Calculated properties

Experiment gives unstrained LaHg2 (P6/mmm) a = 4.958, c = 3.64 Å (diffraction). hexagonal LaHg₂ (space group No. 191) (at a (0001) biaxial strain of -3%) was studied in GGA-PBE, where its lattice parameter a equals 4.933 Å and its unit-cell parameter c equals 3.782 Å.

rhombohedral Pb₂SSe (space group No. 166) ((0001) biaxial strain ε = +1.5% (a {111} plane of the underlying cubic structure)) was studied in GGA-PBEsol, where its lattice parameter a equals 4.308 Å and its unit-cell parameter c equals 20.45 Å.

Sc3Ga2Al3N8 (space group Pm) was studied in r²SCAN, where its lattice parameter a equals 5.790 Å, its b-axis length equals 3.277 Å, its unit-cell parameter c equals 10.15 Å, its ρ equals 4.027 g/cm^3, its average nearest-neighbor distance equals 1.934 Å and its interaxial angle β in the conventional cell equals 90.12 degrees.

orthorhombic SnSiO₄ (space group No. 65) (+3% biaxial strain in the (010) plane, {110} in the parent tetragonal cell) was studied in GGA-PBE, where its lattice parameter a equals 6.468 Å, its b-axis length equals 6.519 Å and its unit-cell parameter c equals 3.067 Å.

Within PBE+D3(BJ), Cl incorporated on the S sublattice (site 5 of 6) in trigonal W₂S₃Se (space group No. 156) (5.56% Cl doping) is found to have a lattice parameter a of 3.178 Å, a unit-cell parameter c of 24.64 Å, an average distance from the dopant site to its 3 nearest neighbors of 2.501 Å and a per-atom volume change ΔV/V_0 of -0.116 %.

Pd incorporated on the Co sublattice in fluorite-type CoSi₂ (1 in every 8 substituted) was studied in GGA-PBE, where its lattice parameter a equals 5.407 Å, its average distance from the dopant site to its 8 nearest neighbors equals 2.466 Å and its per-atom volume change ΔV/V_0 equals 2.765 %.

Ga incorporated on the In sublattice in rhombohedral InF₃ (space group No. 167) (1 in every 8 substituted) was studied in GGA-PBE, where its lattice parameter a equals 5.470 Å, its unit-cell parameter c equals 14.47 Å, its average distance from the dopant site to its 6 nearest neighbors equals 1.942 Å and its per-atom volume change ΔV/V_0 equals -3.648 %.

Experimentally, CdGeO3 (R-3) has a = 5.099, c = 14.932 Å (structure refinement). CdGeO₃ ilmenite was studied in r²SCAN, where its lattice parameter a equals 5.125 Å and its unit-cell parameter c equals 15.06 Å.

trigonal MgZnO₂ (space group No. 156) (at a (0001) biaxial strain of +1.5%) was studied in LDA, where its lattice parameter a equals 3.280 Å and its unit-cell parameter c equals 4.966 Å.

Te incorporated on the As sublattice (site 3 of 5) in rhombohedral In₂Al₃As₅ (space group No. 160) (6.67% Te doping) was studied in LDA, where its lattice parameter a equals 4.142 Å, its unit-cell parameter c equals 50.33 Å, its average distance from the dopant site to its 4 nearest neighbors equals 2.716 Å and its per-atom volume change ΔV/V_0 equals 2.124 %.

Zn incorporated on the Ga sublattice in rhombohedral InGaAsSb (space group No. 160) (+1.5% biaxial strain in the (0001) plane (indexed on the ordered cell), 14.3% Zn doping) was studied in LDA, where its lattice parameter a equals 4.332 Å, its unit-cell parameter c equals 21.00 Å, its average distance from the dopant site to its 4 nearest neighbors equals 2.574 Å and its per-atom volume change ΔV/V_0 equals 0.166 %.

Within r2SCAN+rVV10, trigonal WMoSe₂Te₂ (space group No. 156) is found to have a lattice parameter a of 3.424 Å and a unit-cell parameter c of 13.70 Å.

Experiment gives SrFI (P4/nmm) a = 4.253, c = 8.833 Å (PbFCl type). SrFI (space group P4/nmm) was studied in PBE+D3(BJ), where its lattice parameter a equals 4.243 Å, its unit-cell parameter c equals 8.751 Å, its ρ equals 4.922 g/cm^3, its average nearest-neighbor distance equals 2.811 Å and its mean layer spacing equals 8.751 Å.

Zr incorporated on the Ti sublattice (site 3 of 3) in monoclinic Ti₃PtSi₄ (space group No. 6) (1 in every 12 substituted) was studied in GGA-PBEsol, where its lattice parameter a equals 4.935 Å, its b-axis length equals 3.719 Å, its unit-cell parameter c equals 6.397 Å, its average distance from the dopant site to its 7 nearest neighbors equals 2.662 Å and its per-atom volume change ΔV/V_0 equals 1.383 %.

Within GGA-PBEsol, Si substituting for As (site 2 of 2) in Al5InP3As3 (space group Cm) (11.1% Si) is found to have a lattice parameter a of 6.915 Å, a b-axis length of 11.84 Å, a unit-cell parameter c of 6.965 Å, an average distance from the dopant site to its 4 nearest neighbors of 2.446 Å and a per-atom volume change ΔV/V_0 of -0.032 %.

Zr incorporated on the Ti sublattice (site 2 of 3) in orthorhombic TaTi₃Si₄ (space group No. 47) (16.7% Zr doping) was studied in r²SCAN, where its lattice parameter a equals 3.641 Å, its b-axis length equals 4.444 Å, its unit-cell parameter c equals 7.534 Å, its average distance from the dopant site to its 12 nearest neighbors equals 2.878 Å and its per-atom volume change ΔV/V_0 equals 2.832 %.

When LaSi (Pnma) is measured, a = 8.38, b = 3.99, c = 6.02 Å (diffraction, on the paper's own axes) and the density is 5.386 g/cm³ (orthorhombic, X-ray density). Within GGA-PBE, FeB-type LaSi is found to have a lattice parameter a of 8.454 Å, a b-axis length of 4.009 Å, a unit-cell parameter c of 6.054 Å, a ρ of 5.406 g/cm^3, an average nearest-neighbor distance of 2.831 Å and a closest atom–atom distance of 2.516 Å.

Be incorporated on the Cu sublattice in tetragonal MgCuAs (space group No. 129) (1 in every 8 substituted) was studied in GGA-PBE, where its lattice parameter a equals 3.998 Å, its unit-cell parameter c equals 6.356 Å, its average distance from the dopant site to its 12 nearest neighbors equals 2.740 Å and its per-atom volume change ΔV/V_0 equals -0.036 %.

Ti incorporated on the W sublattice (site 2 of 2) in trigonal WMoN₂ (space group No. 156) (1 in every 8 substituted) was studied in GGA-PBEsol, where its lattice parameter a equals 5.670 Å, its unit-cell parameter c equals 5.662 Å, its average distance from the dopant site to its 6 nearest neighbors equals 2.145 Å and its per-atom volume change ΔV/V_0 equals -0.487 %.

C incorporated on the P sublattice (site 2 of 4) in monoclinic GaAl₃P₄ (space group No. 9) (12.5% C doping) was studied in r²SCAN, where its lattice parameter a equals 13.07 Å, its b-axis length equals 7.575 Å, its unit-cell parameter c equals 6.573 Å, its average distance from the dopant site to its 4 nearest neighbors equals 2.017 Å and its per-atom volume change ΔV/V_0 equals -6.045 %.

O incorporated on the N sublattice (next to 1 Si) in rhombohedral ZnSiN₂ (space group No. 160) (1 in every 14 substituted) was studied in GGA-PBE, where its lattice parameter a equals 3.097 Å, its unit-cell parameter c equals 15.70 Å, its average distance from the dopant site to its nearest neighbor equals 1.651 Å and its per-atom volume change ΔV/V_0 equals 0.778 %.

Ta incorporated on the Ru sublattice in orthorhombic KLaRu₂O₆ (space group No. 38) (1 in every 6 substituted) was studied in GGA-PBEsol, where its lattice parameter a equals 7.459 Å, its b-axis length equals 3.188 Å, its unit-cell parameter c equals 10.24 Å, its average distance from the dopant site to its 6 nearest neighbors equals 1.999 Å and its per-atom volume change ΔV/V_0 equals 1.497 %.

Se incorporated on the Cl sublattice (next to 1 Ag and 5 Li) in tetragonal Li₄AgCl₅ (space group No. 139) (20% Se doping) was studied in GGA-PBE, where its lattice parameter a equals 3.490 Å, its unit-cell parameter c equals 32.30 Å, its average distance from the dopant site to its 6 nearest neighbors equals 2.799 Å and its per-atom volume change ΔV/V_0 equals 5.702 %.

Al incorporated on the Co sublattice (4-fold site) in cubic Co₃S₄ (space group No. 227) (16.7% Al doping) was studied in GGA-PBEsol, where its lattice parameter a equals 9.346 Å, its average distance from the dopant site to its 4 nearest neighbors equals 2.255 Å and its per-atom volume change ΔV/V_0 equals 6.622 %.